Formula & Space group & Theory & Average volume per atom [Å3/atom] & experimental value \\
\hline
beta-NiAl & - & r²SCAN & 11.7 & volume = 11.96 Å³/atom (diffraction) \\
WMoSe$_4$ & #12 & PBE+D3(BJ) & 19.8 & - \\
TaB & #225 & PBE & 12.1 & TaB (Cmcm): volume = 11.21 Å³/atom (diffraction) \\
α-cristobalite SiO$_2$ & - & Tersoff (force field) & 15.3 & volume = 14.40 Å³/atom (338 K, diffraction) \\
BaSrCl4 & P4/mmm & LDA & 28.4 & - \\
Ni2Cu3Ag & Amm2 & EAM (force field) & 12.7 & - \\
MnFeGe$_2$ & #4 & SevenNet-l3i5 (machine-learned potential) & 13.0 & - \\
TiO2 & P3221 & PBEsol & 19.7 & TiO2 (P42/mnm): volume = 10.41 Å³/atom (diffraction) \\
Cd$_3$SSe$_2$ & #71 & r²SCAN & 22.1 & - \\
fcc Pd & - & PBEsol & 14.5 & volume = 14.71 Å³/atom (diffraction) \\
AuCu3Sn4 & P-3m1 & MACE-MPA-0 (machine-learned potential) & 20.5 & - \\
In$_3$AlSb$_4$ & #38 & LDA & 32.4 & - \\
HfVO4 & Cmmm & PBEsol & 11.0 & - \\
AgPb & #221 & LDA & 22.3 & - \\
Al$_3$PAs$_2$ & #156 & r²SCAN & 22.1 & - \\
Pt$_4$Pd$_2$Si$_3$ & #38 & PBE & 14.7 & - \\
Zr$_2$TiGeO$_8$ & #47 & WC & 11.4 & - \\
rock-salt NaF & - & r2SCAN+rVV10 & 11.9 & volume = 12.44 Å³/atom (303 K, diffraction) \\
SnSiGeO$_6$ & #1 & r²SCAN & 14.4 & - \\
BaZrO$_3$ & #140 & PBEsol & 14.6 & BaZrO3 (Pm-3m): volume = 14.73 Å³/atom (diffraction) \\
tapiolite FeTa$_2$O$_6$ & - & PET-OMat-S (machine-learned potential) & 12.0 & volume = 11.52 Å³/atom (diffraction) \\
SnGeSi$_{10}$ & #1 & GFN1-xTB (tight binding) & 22.8 & - \\
Al$_2$S$_3$ & #167 & PBE+D3 & 17.5 & - \\
LiZnPSe$_4$ & #82 & PBEsol & 24.2 & - \\